DFT results

formula, symmetry, case, measured, method, remark, result
CoN, F-43m, -, -, r2SCAN, -, ρ_calc 6.31 g/cc; energy of cohesion 4.65 eV/atom; DOS at EF 0.471 per eV per atom
Ta48MnSi15, P1, -, -, r2SCAN, -, E_form -0.44 eV/atom
Sc3Ti13C8, Pm-3m, -, -, r2SCAN, -, ρ_calc 4.27 g/cc; energy relative to the most stable decomposition products 82 meV atom⁻¹; energy of cohesion 6.25 eV/atom; DOS at EF 0.52 per eV per atom
HgIn3Ge3TaO14, R-3m, -, -, HSEsol, -, calculated band-gap energy 2.30 eV
RaSmCdPSe2, Cmcm, -, -, DD-r2SCANH, 4f levels left out, calculated band-gap energy 1.74 eV
ZnO, P3m1, -, "ZnO (P63mc): band gap = 3.2 eV (bulk); ZnO (hexagonal (6mm), P63mc): density = 5.68 g/cm³ (single crystal)", HSE06, -, calculated lowest direct bandgap 2.42 eV; ρ_calc 5.74 g/cc; energy relative to the most stable decomposition products 34 meV atom⁻¹
double perovskite Sr2TmSbO6, -, -, -, r2SCAN, -, ε_STH − ε_VBM 1.90 eV; EST(h⁺) 0.62 eV
Tb2MgNi9Ga3B3, R-3m, -, -, r2SCAN, -, ρ_calc 8.16 g/cc; energy relative to the most stable decomposition products -9 meV atom⁻¹; DOS at EF 0.55 per eV per atom
Sr2ZnGe, P2_1/m, -, -, "the study of doping limits (r2SCAN, against HSE06's band edges)", -, "depth of the n-type pinning level below the bottom of the conduction band -1.04 eV; lowest Fermi level attainable by p-type doping, referenced to the VBM -0.21 eV"
ZrIr2Zn, P4/mmm, (101)-oriented surface, -, r2SCAN, -, surface energy per unit area 2.28 J/m^2
Al7IrW12O48, P1, -, -, r2SCAN, -, modulus of rigidity 36 GPa; tensile modulus 87 GPa
WSe2, P6_3/mmc, (0001)-oriented surface, "ionisation energy = 5.3 eV ((0001) face, photoemission)", r2SCAN+rVV10, -, ionization potential (IP) 5.22 eV
BaSr2Nb6F20, C2/c, -, -, r2SCAN, -, r2SCAN high-frequency relative permittivity 2.75
beta-PdBi2, -, -, volume = 24.46 Å³/atom (diffraction), r2SCAN, -, cell volume per atom 25.2 A^3/atom
Cs2Th2As3, R-3m, -, -, r2SCAN+rVV10, -, calculated band-gap energy 0.00 eV
PdTa2O7, C2/c, -, -, r2SCAN, -, cell volume per atom 11.5 A^3/atom
ZnGa3Ge2As3Te, P-3m1, (0001)-oriented surface, -, r2SCAN, -, surface energy per unit area 0.07 J/m^2
W2AlGeSi2, Aem2, -, -, r2SCAN, -, E_form -0.16 eV/atom
Ca2Sc2O5, Pbam, -, -, r2SCAN, -, ρ_calc 3.72 g/cc; energy relative to the most stable decomposition products 36 meV atom⁻¹; energy of cohesion 6.48 eV/atom
Sr2NiNbO6, I4/m, -, -, r2SCAN, -, calculated band-gap energy 0.00 eV
Sc2ZrRe5, R-3m, (02-21)-oriented surface, -, r2SCAN, -, surface energy per unit area 2.72 J/m^2
BaY2MgAl2Hf2O12, I-42d, -, -, "r2SCAN+U ΔSCF, scaled to measurement", -, estimated position of the lowest-energy 4f–5d absorption of trivalent cerium 2.97 eV
HfZr2V2MnGe3, Pmmn, -, -, r2SCAN, -, maximum magnetic moment on an individual atom 3.34 μ_B; magnetization 0.00 T; abs(P(EF)) 0.00 %; energy advantage of parallel spin alignment over the best alternative arrangement -135 meV per magnetic atom
Zr3O, R32, -, -, r2SCAN, -, net magnetic moment μ 0.00 μ_B/atom
γ-CuMoO4, P-1, -, -, r2SCAN+U, -, calculated lowest direct bandgap 2.11 eV
Hf5AuB8Bi, P3m1, -, -, r2SCAN, -, incompressibility 168 GPa
Na2Ca11Mg21Ga2O36, P-3m1, -, -, PBE0, -, net magnetic moment μ 0.00 μ_B/atom
Mg3Hg4Cd8SnS16, Pm, -, -, a fit to the RPA's screening (on r2SCAN's bands), -, screening parameter 1.21 Å⁻¹
SrY2Al2Ge2Te3, Cm, -, -, r2SCAN+rVV10, -, modulus of rigidity 33 GPa; tensile modulus 82 GPa
RbLaSi2Te2O12, P312, -, -, "a learned potential, harmonic, on a structure that the potential relaxed and DFT didn't", -, "minimum optical mode frequency at Γ from a machine-learning force field (MLFF, imaginary modes negative) 69 cm-1; ω_max(Γ) (MLIP, no LO-TO splitting) 837 cm-1; lowest cell-doubling zone-boundary phonon frequency (MLIP, imaginary modes shown as negative) 25 cm-1; wavenumber of the largest imaginary mode from a machine-learned force field (written as negative, 0 if absent) 0 cm-1; maximum phonon frequency (machine-learning potential) 839 cm-1; MLIP-predicted mean phonon wavenumber 441 cm-1"
RbHfAsS, R3m, elements: metals, -, r2SCAN, -, lowest E_f (antisite pair) 4.53 eV
W2O7, R3, -, -, r2SCAN, -, E_form -2.03 eV/atom